compound, symmetry, system, experiment, method, remark, result
Co3Ni3Sn4TeS3, Cm, -, -, r²SCAN, -, formation energy per atom -0.21 eV/atom
MoN, "P6₃/mmc, No. 194", -, -, GGA-PBEsol, -, a 2.831 Å; length of lattice vector c 11.29 Å
cubic CsPbBr₃, -, -, CsPbBr3 (Pnma): hole mass = 0.26 m_e (angle-resolved photoelectron spectroscopy), GGA-PBE, -, harmonic average of the effective mass of holes over crystal directions 0.179 m0
SrBiS₂F, -, "As-on-S substitution (4-fold site) in a sheet, 12.5% As", -, GGA-PBEsol, -, out-of-plane distance between the outermost atoms 11.32 Å; average distance from the dopant site to its 4 nearest neighbors 2.903 Å; relative change in area per atom -0.302 %
WMoC, "P2₁2₁2, No. 18", "P-on-C substitution (next to 2 Mo and 4 W), 12.5% P", -, GGA-PBEsol, "doubtful: the average over energy may be far from the value at the Fermi level itself, and can even change the other way", density of states within about 0.4 eV of the Fermi energy 0.553 states/eV per atom
Li2ZrTeO6, R3, "V substituting for Te, 1 in 4", undoped Li2ZrTeO6 (R3): band gap = 4.08 eV, HSE, -, theoretical widest band gap in the vicinity of the Fermi level 3.106 eV; theoretical energy separation between the highest filled and lowest empty states 0.667 eV; total spin magnetic moment of the cell 1 Bohr magnetons; highest spin magnetic moment among all atomic sites 0.272 Bohr magnetons
AuGaTe2, P3m1, "(11-20) surface, 4.4 Å film", -, DFT-LDA, -, E_vac − E_CBM 4.14 eV
ordered NaCl₀.₅Br₀.₅, "R3̄m, No. 166", "(112̄0) surface plane, 15.9 Å film", -, DFT-LDA, -, average nearest-neighbor distance 2.739 Å; film thickness measured between the outermost atomic centers 14.18 Å; min. internuclear distance 2.665 Å
Mg₂Zn₂S₃Se, "Amm2, No. 38", -, -, GGA-PBE, -, cell volume per atom 22.5 Å^3/atom
Fe₂As, "P4/nmm, No. 129", "(100) surface plane, 3.6 Å film", -, WC, -, density of states within about 0.2 eV of the Fermi energy 0.810 states/eV per atom; DOS spin polarization near E_F -46.07 %; highest spin magnetic moment among all atomic sites 2.205 Bohr magnetons
1T-PtSe₂, -, "P-on-Se substitution, 1 in 18", -, PET-OMAD-S (machine-learned potential), doubtful: it includes the strain energy of another functional's geometry, substitution energy 0.24 eV
Be₂Zn₆S₆TeSe, "Pm, No. 6", -, -, GGA-PBEsol, -, harmonic average of the effective mass of holes over crystal directions 0.332 m0; mixing energy relative to BeZn₃S₃Se and BeZn₃S₃Te in the R3m structure 2.403 meV per atom
GaAlAs2, P1, "Si substituting for As (site 4 of 4), 1 in 16", -, optB88-vdW, doubtful: it includes the strain energy of another functional's geometry, substitution energy 1.67 eV
GeSi2C2Sn, P3m1, -, -, PET-OMat-S (machine-learned potential), without LO-TO splitting, highest Γ-point phonon frequency 764 cm⁻¹
NaAgAu₂F₈, "I422, No. 97", -, -, PET-MAD-S 1.6 (machine-learned potential), -, bulk modulus 44 GPa
SnPtSe₄, "P3̄m1, No. 164", -, -, r²SCAN, -, density of states within about 0.4 eV of the Fermi energy 0.168 states/eV per atom
GeSb₂STe₃, "R3m, No. 160", "free-standing 2D crystal, 1 layer", -, DFT-LDA, -, cleavage energy 0.38 J/m2
inverse perovskite Sc₃InN, -, "Pb-on-In substitution, 12.5% Pb", -, DFT-LDA, -, density of states within about 0.4 eV of the Fermi energy 0.487 states/eV per atom
Ba₂CdAs₂, "Cmc2₁, No. 36", "(100) surface plane, 9.1 Å film", -, PET-OMat-S+D3(BJ) (machine-learned potential), -, E_surf 0.83 J/m2
C, "Fd3̄m, No. 227", "(111) surface plane, 16.5 Å film, hydrogen-capped", "bulk C (diamond, Fd-3m): band gap = 5.3 eV (0 K)", HSE, -, theoretical energy gap 3.20 eV
AlSc₂N₃, "C2/m, No. 12", -, -, DFT-LDA, -, formation energy per atom -2.05 eV/atom
Si2GeN4, P21/m, "(010) surface, 7.4 Å film", -, GGA-PBEsol, -, E_vac − E_CBM 4.80 eV
L10-ordered PtFe, -, "neutral H interstitial, 32-atom cell", -, GGA-PBEsol, not the ground state, displacement d_max of the most displaced host atom 0.046 Å
tetragonal ZrO₂, -, "Nb-on-Zr substitution, 1 in 8", -, r²SCAN, -, a 3.600 Å; length of lattice vector c 5.197 Å; average distance from the dopant site to its 4 nearest neighbors 2.005 Å; change in average atomic volume -0.728 %